{"formula": "AlCo7", "sg": "Fm-3m, No. 225", "xc": "PET-OMat-S (machine-learned potential)", "mean atomic volume [A^3/atom]": 11.1}
{"formula": "AlIn2As3", "sg": "Cm, No. 8", "xc": "r²SCAN", "mean atomic volume [A^3/atom]": 22.2}
{"formula": "Pd8NbZr3", "sg": "C2/m, No. 12", "xc": "HSE", "mean atomic volume [A^3/atom]": 16.8}
{"formula": "Hf2TiB6", "sg": "P6/mmm, No. 191", "xc": "PET-OMat-S (machine-learned potential)", "mean atomic volume [A^3/atom]": 9.5}
{"formula": "Bi3Ga2In", "sg": "I-4m2, No. 119", "xc": "PET-OMAD-S (machine-learned potential)", "mean atomic volume [A^3/atom]": 33.7}
{"formula": "GaAu2CdBa", "sg": "I-4m2, No. 119", "xc": "HSE", "mean atomic volume [A^3/atom]": 25.0}
{"formula": "In3P2Sb", "sg": "P-4m2", "xc": "HSE", "mean atomic volume [A^3/atom]": 28.6}
{"formula": "InSn3O", "sg": "Pm-3m, No. 221", "xc": "r²SCAN", "mean atomic volume [A^3/atom]": 23.1}
{"formula": "ordered Sr0.5Ca0.5AuGa", "sg": "P-3m1, No. 164", "case": "uniaxial [1-100] strain of +0.75%", "xc": "mBEEF", "mean atomic volume [A^3/atom]": 23.9}
{"formula": "SnHg2Te2Se2", "sg": "P2, No. 3", "case": "under 6 GPa pressure", "xc": "HSE", "mean atomic volume [A^3/atom]": 28.3}
{"formula": "InAlSb2", "sg": "R3m", "xc": "SevenNet-0 (machine-learned potential)", "mean atomic volume [A^3/atom]": 33.3}
{"formula": "AlW8C3", "sg": "P422, No. 89", "xc": "GGA-PBEsol", "mean atomic volume [A^3/atom]": 12.6}
{"formula": "GaCuO2", "sg": "C2/m", "xc": "MS-B86bl", "mean atomic volume [A^3/atom]": 11.2, "observed": "GaCuO2 (R-3m): volume = 11.32 Å³/atom (diffraction)"}
{"formula": "Pb6ZnTe7", "sg": "I4/mmm", "xc": "r²SCAN", "mean atomic volume [A^3/atom]": 33.6}
{"formula": "AgPdSrLa", "sg": "Amm2, No. 38", "xc": "GGA-PBEsol", "mean atomic volume [A^3/atom]": 27.0}
{"formula": "Pt2TiMgSr", "sg": "I-4m2, No. 119", "xc": "r2SCAN+SOC", "mean atomic volume [A^3/atom]": 21.0}
{"formula": "Cd3La2Ca", "sg": "P4/mmm, No. 123", "xc": "HSE", "mean atomic volume [A^3/atom]": 30.2}
{"formula": "Al5GaP6", "sg": "P-4m2, No. 115", "xc": "SCAN+rVV10", "mean atomic volume [A^3/atom]": 20.3}
{"formula": "chalcopyrite AgInSe2", "sg": "I-42d", "case": "+1.5% biaxial strain in the (110) plane", "xc": "DFT-LDA", "mean atomic volume [A^3/atom]": 27.5, "observed": "unstrained AgInSe2 (I-42d): volume = 27.00 Å³/atom (diffraction)"}
{"formula": "MgMoN2", "sg": "P63/mmc", "case": "+4.5% biaxial strain in the (10-10) plane", "xc": "r2SCAN+D3(BJ)", "mean atomic volume [A^3/atom]": 10.2, "observed": "unstrained MgMoN2 (P63/mmc): volume = 9.68 Å³/atom (298 K, diffraction)"}
{"formula": "NbLaCaBaO6", "sg": "Cm, No. 8", "xc": "r2SCAN+D3(BJ)-ATM", "mean atomic volume [A^3/atom]": 15.1}
{"formula": "Ti3Zr3Ge2As", "sg": "P-62m, No. 189", "case": "(0001) biaxial strain, ε = -1%", "xc": "HISS", "mean atomic volume [A^3/atom]": 17.4}
{"formula": "Hg2ZnSeTe2", "sg": "P3m1, No. 156", "xc": "DFT-LDA", "mean atomic volume [A^3/atom]": 29.5}
{"formula": "SrLiP", "sg": "P-6m2, No. 187", "case": "(11-20) biaxial strain, ε = -2.4%", "xc": "CHGNet 0.3.0 (machine-learned potential)", "mean atomic volume [A^3/atom]": 22.2}
{"formula": "Ca3SnSe4", "sg": "P4/mmm", "case": "at 2 GPa", "xc": "r²SCAN", "mean atomic volume [A^3/atom]": 25.6}
{"formula": "MgZnSn2O6", "sg": "R3", "xc": "BEEF-vdW", "mean atomic volume [A^3/atom]": 11.9}
{"formula": "HfSn2PtS8", "sg": "C2/m", "case": "+1.5% biaxial strain in the (100) plane", "xc": "r²SCAN", "mean atomic volume [A^3/atom]": 23.2}
{"formula": "CrB-type molybdenum monoboride", "xc": "rev-vdW-DF2", "mean atomic volume [A^3/atom]": 10.4, "observed": "MoB (I41/amd): volume = 10.23 Å³/atom (diffraction)"}
{"formula": "AlAgTeSe", "sg": "I2_12_12_1, No. 24", "xc": "GGA-PBEsol", "mean atomic volume [A^3/atom]": 26.9}
{"formula": "Ni3Rh5Ir", "sg": "P31m, No. 157", "xc": "AM05", "mean atomic volume [A^3/atom]": 12.6}
{"formula": "ZnAt2", "sg": "P-3m1, No. 164", "xc": "PET-MAD-S 1.6+D3(BJ) (machine-learned potential)", "mean atomic volume [A^3/atom]": 33.3}
{"formula": "ordered Mg0.6Zn0.4Se0.4Te0.6", "sg": "R3m, No. 160", "case": "(10-10) biaxial strain, ε = +2%", "xc": "GGA-PBEsol", "mean atomic volume [A^3/atom]": 29.0}